Q: What does r²SCAN give for orthorhombic TaNb2Rh (No. 40)?
A: The tantalum electric field gradient (V_zz) is 19.4 ×10²¹ V/m², the asymmetry parameter η of the Ta EFG tensor is 0.16, the Ta quadrupolar coupling constant C_Q (absolute value) is 1485 MHz, the highest pure quadrupole resonance frequency of tantalum is 317 MHz, the rhodium electric field gradient (V_zz) is 0.84 ×10²¹ V/m² and the asymmetry parameter η of the Rh EFG tensor is 0.30.

Task: estimate the r2SCAN+rVV10 result for orthorhombic UI2Cl (No. 63).
Answer: iodine electric field gradient (V_zz) 9.55 ×10²¹ V/m², asymmetry parameter η of the I EFG tensor 0.78, I quadrupolar coupling constant C_Q (absolute value) 159 MHz, highest pure quadrupole resonance frequency of iodine 43.6 MHz, chlorine electric field gradient (V_zz) -4.99 ×10²¹ V/m² and asymmetry parameter η of the Cl EFG tensor 0.27

Task: estimate the r²SCAN result for tetragonal HfZr2As2 (No. 127).
Answer: hafnium electric field gradient (V_zz) -16.0 ×10²¹ V/m², asymmetry parameter η of the Hf EFG tensor 0.00, Hf quadrupolar coupling constant C_Q (absolute value) 1304 MHz, highest pure quadrupole resonance frequency of hafnium 279 MHz, zirconium electric field gradient (V_zz) 4.11 ×10²¹ V/m² and asymmetry parameter η of the Zr EFG tensor 0.62

Task: estimate the r2SCAN+U result for orthorhombic Li3FeSiO5 (No. 33).
Answer: iron electric field gradient (V_zz) -3.26 ×10²¹ V/m², asymmetry parameter η of the Fe EFG tensor 0.64, silicon electric field gradient (V_zz) -3.35 ×10²¹ V/m² and asymmetry parameter η of the Si EFG tensor 0.83

Q: What does r²SCAN give for rhombohedral RhRuF6 (No. 148)?
A: The rhodium electric field gradient (V_zz) is -0.45 ×10²¹ V/m², the asymmetry parameter η of the Rh EFG tensor is 0.12, the ruthenium electric field gradient (V_zz) is 17.7 ×10²¹ V/m², the asymmetry parameter η of the Ru EFG tensor is 0.01, the Ru quadrupolar coupling constant C_Q (absolute value) is 197 MHz and the highest pure quadrupole resonance frequency of ruthenium is 59.1 MHz.

Task: estimate the r²SCAN result for body-centered tetragonal In.
Answer: indium electric field gradient (V_zz) 1.54 ×10²¹ V/m², asymmetry parameter η of the In EFG tensor 0.00, In quadrupolar coupling constant C_Q (absolute value) 28.8 MHz and highest pure quadrupole resonance frequency of indium 4.80 MHz
Experiment gives it a quadrupole coupling of 45.24 MHz (for In, for ¹¹⁵In, at 4.2 K, by nuclear quadrupole resonance, on a polycrystal).

Q: What does r²SCAN give for tetragonal Ca2Ni4Ge3P (No. 99)?
A: The phosphorus electric field gradient (V_zz) is 5.14 ×10²¹ V/m² and the asymmetry parameter η of the P EFG tensor is 0.00.

Task: estimate the r²SCAN result for LaY6Pd3 (Cmc21).
Answer: lanthanum electric field gradient (V_zz) -2.99 ×10²¹ V/m², asymmetry parameter η of the La EFG tensor 0.55, La quadrupolar coupling constant C_Q (absolute value) 14.9 MHz and highest pure quadrupole resonance frequency of lanthanum 3.09 MHz